Crystal	Space group	System	Method	Remark	Result	lab value
Al₂PAs	R3m	-	PBEsol	-	lowest ω_opt(Γ) (< 0 if imaginary) 85.19 cm^-1; ⟨ε_∞⟩ 8.897; static refractive index n(0) averaged over directions 2.983; extraordinary minus ordinary refractive index 0.001	-
AlSc₂N₃	Immm	uniaxial ε_[001] = +1%, ε_⊥ = 0	PBE	-	energy relative to the unstrained structure 1.354 meV per atom; applied uniaxial stress (σ > 0 for tension) 4.326 GPa	-
Ga₂PAs	P3m1	-	CHGNet 0.3.0+D3(BJ) (machine-learned potential)	-	cell volume per atom 21.3 A^3/atom	-
GeSnO₄	Cmmm	-	PBE0	-	calculated min. direct gap 2.796 eV	-
Ru₃Rh	Pm3̄m	(110) biaxial strain, ε = +1%	PBEsol	without LO-TO splitting	highest-frequency Γ mode without LO–TO splitting 188 cm^-1	-
Mg₂STe	P3m1	-	MACE-MPA-0+D3(BJ) (machine-learned potential)	-	lowest ω_opt(Γ) (< 0 if imaginary) 59.81 cm^-1	-
rock-salt CsF	Fm-3m	-	PBE0@PBE	-	calculated min. direct gap 8.476 eV	-
AlGaN₂	P3m1	-	PBE	-	G_VRH 112.1 GPa; Hill Young's modulus E_H 279.4 GPa; stiffness matrix element C11 348.9 GPa; stiffness matrix element C12 119.8 GPa; stiffness matrix element C13 86.31 GPa	-
SnSiO₄	Fmmm	-	MACE-MPA-0 (machine-learned potential)	-	cell volume per atom 23.3 A^3/atom	-
Ba₂CuCrF₈	Fmmm	-	PET-OMat-S (machine-learned potential)	-	incompressibility 53 GPa	-
Ba₃PbSn₄O₁₂	Pmm2	-	PBEsol	-	cell volume per atom 14.0 A^3/atom	-
Mg₂Co₅GeC₂	P4/mbm	-	PBE	-	maximum local spin moment 0.000 μB	-
TiVZn₆	P4/mmm	-	PET-MAD-S 1.6 (machine-learned potential)	-	G_VRH 55.87 GPa; Hill Young's modulus E_H 142.8 GPa; stiffness matrix element C11 151.5 GPa; stiffness matrix element C12 83.99 GPa; stiffness matrix element C13 86.26 GPa; stiffness matrix element C33 147.5 GPa	-
Zr2FeCo3	R-3m	-	PBEsol	-	near-Fermi-level density of states (DOS, window half-width ≈ 0.2 eV) 1.091 states/eV per atom; spin polarisation in the vicinity of the Fermi level -34.16 %; maximum local spin moment 1.965 μB	-
dimanganese trioxide	R3̄c	ferromagnetic configuration	HSE03	doubtful: a missing or small moment may come from starting with too little spin, or none	maximum local spin moment 1.913 μB	Mn2O3 (Pbca): ordered moment = 3.5 μB (for Mn, 2 K, neutron powder diffraction)
BaLaAlO4	I4mm	on the lattice of SrLaAlO4	r2SCAN	-	calculated energy gap 2.97 eV	-
VMoS₂Se₂	P6̄m2	-	PBE+D3(BJ)	-	formation enthalpy -0.84 eV atom⁻¹	-
Ge₄SSe₂Te	Pm	+3% [010] uniaxial strain	GLLB-SC	doubtful	m_e* 0.22 m_0	-
tantalum tetratelluride	P4/mcc	ε_biax = -3.6% in the (001) plane, all other strains zero	PBEsol	-	lowest ω_opt(Γ) (< 0 if imaginary) -29.08 cm^-1	-
ilmenite-type magnesium metatitanate	-	under 2.5 GPa	r2SCAN	-	lattice parameter a 5.036 Å; c lattice constant 13.78 Å; ρ 3.956 g/cm^3; average nearest-neighbour interatomic distance 1.900 Å	MgTiO3 (R-3) at ambient pressure: density = 4 g/cm³; MgTiO3 (ilmenite, R-3) at ambient pressure: a = 5.053, c = 13.89 Å (powder)
CoCuSn	P6₃/mmc	-	PBEsol	-	formation enthalpy 0.11 eV atom⁻¹	-
Ru3Cu2NiAl6	Cmmm	-	r2SCAN	-	ρ 6.960 g/cm^3; average nearest-neighbour interatomic distance 2.540 Å; lattice parameter a 4.278 Å; unit-cell parameter b 12.84 Å; c lattice constant 5.656 Å; ⟨d⟩ from the Cu site to its 14 NNs 2.749 Å	-
Pb₂SSe	P1̄	ordered, space group P1̄	LDA	-	cell volume per atom 26.3 A^3/atom	-
TaSiC₂	P6₃mc	-	MS2	-	calculated energy gap 0.00 eV	-